Simulation summary

crystal  symmetry  case  method  remark  result  experiment
NiCo2Fe3  P4/mmm  +3% uniaxial deformation along [001]  r2SCAN meta-GGA  -  net spin moment 2.19 μ_B/atom  -
NaLiP2Se4  Cm  on the lattice of NaLiAs2Se4  DFT (PBEsol)  -  directional harmonic mean hole mass ⟨1/m_h*⟩⁻¹ 0.144 mₑ  -
Ni3Sb2PBr  C2  +1.5% uniaxial deformation along [100]  MACE-MPA-0 (machine-learned potential)  -  volume 18.8 Å³/atom  -
Au3RbO2  P-3m1  -  MACE-MPA-0 (machine-learned potential)  -  enthalpy of formation -0.45 eV/atom  -
IrRu  Pm-3m  with the lattice vectors of RuAl  revPBE  -  average DOS within approximately ±0.2 eV of the Fermi level 1.764 states/eV per atom; ⟨v_F⟩ 3.421 10⁵ m/s; electron spin polarization in an energy window around E_F 10.37 %; maximum spin magnetic moment on a single atom 0.378 μ_B  -
Cd5S2SeTe2  R3m  -  PET-MAD-S 1.6 (machine-learned potential)  -  G_H 15.40 GPa; isotropic Young's modulus in the Voigt–Reuss–Hill (VRH) scheme 41.62 GPa; C11 70.23 GPa; C12 34.98 GPa; C13 32.55 GPa; C33 79.75 GPa  -
InNiTi  Amm2  -  SevenNet-l3i5 (machine-learned potential)  -  enthalpy of formation -0.11 eV/atom  -
GaInBN3  P3m1  -  DFT (PBE)  -  theoretical smallest direct gap 0.967 eV  -
CaAgAs  P63/mmc  +3% uniaxial strain along [11-20]  r2SCAN meta-GGA  -  theoretical electronic band gap 0.00 eV  -
AlB5N4P2  P3m1  -  GFN1-xTB (tight binding)  -  volume 10.7 Å³/atom  -
Ta3Al3N8  P-6  P = 15 GPa  DFT-LDA  doubtful  directional harmonic mean hole mass ⟨1/m_h*⟩⁻¹ 1.456 mₑ  -
Hf2N2O  C2/c  -1% (001) biaxial strain  r2SCAN meta-GGA  -  distance from O to its farthest first-shell neighbor 2.305 Å; lattice strain Δd/d_0 of the (001) planes 0.909 %  -
Ge2HfTiO6  Amm2  -  r2SCAN meta-GGA  doubtful  electron effective mass 1.59 mₑ  -
TaHfN2  P-6m2  -  PET-OMAD-S (machine-learned potential)  -  enthalpy of formation -1.60 eV/atom  -
Mn2Se3  R-3  -  DFT (PBEsol)  -  density ρ 6.565 g/cc; average distance from each atom to its closest neighbor 2.437 Å; unit cell dimension a 6.101 Å; cell parameter along the c axis 16.33 Å; average of the 4 shortest interatomic distances from the Se site 2.438 Å  -
Ga3In2N5  C2  -  DFT (PBEsol)  -  enthalpy of formation -0.35 eV/atom  -
WCoP  Pnma  +1% equibiaxial strain in (001), other strain components zero  DFT (PBE)  doubtful: the average over energy may be far from the value at the Fermi level itself, and can even change the other way  average DOS within approximately ±0.4 eV of the Fermi level 0.641 states/eV per atom  -
9R-ZnS  -  -  DFT (PBEsol)  -  C33 147.8 GPa; C44 29.38 GPa  -
Hf2NiCu  Amm2  -0.5% biaxial strain in the (001) plane  DFT (PBEsol)  doubtful  direction-averaged in-plane stress σ_ip (positive for tension) -1.104 GPa  -
Au2CuInSn4  P2/m  +2.25% uniaxial strain along [100], other dimensions held  r2SCAN meta-GGA  -  average DOS within approximately ±0.2 eV of the Fermi level 0.412 states/eV per atom; E(ε) − E(0) 3.320 meV per atom; longitudinal stress in uniaxial tension (+) or compression (−) 2.120 GPa  -
ZnSiN2  P3m1  +2% (11-20) biaxial strain  SCAN  -  theoretical smallest direct gap 0.713 eV  -
Al3Ta2C4  P6_3/mmc  -  SevenNet-l3i5 (machine-learned potential)  -  lowest ω_opt(Γ) (< 0 if imaginary) -142.6 cm-1  -
phenacite-type Ge3N4  -  -  DFT (PBEsol)  without LO-TO splitting  highest-frequency Γ mode without LO–TO splitting 890 cm-1  Ge3N4 (Fd-3m): highest zone-centre phonon = 856 cm⁻¹ (powder, Raman spectroscopy)
Ru6V6NbB8  P6/m  -  DFT (PBE)  -  unit cell dimension a 9.243 Å; cell parameter along the c axis 3.003 Å  -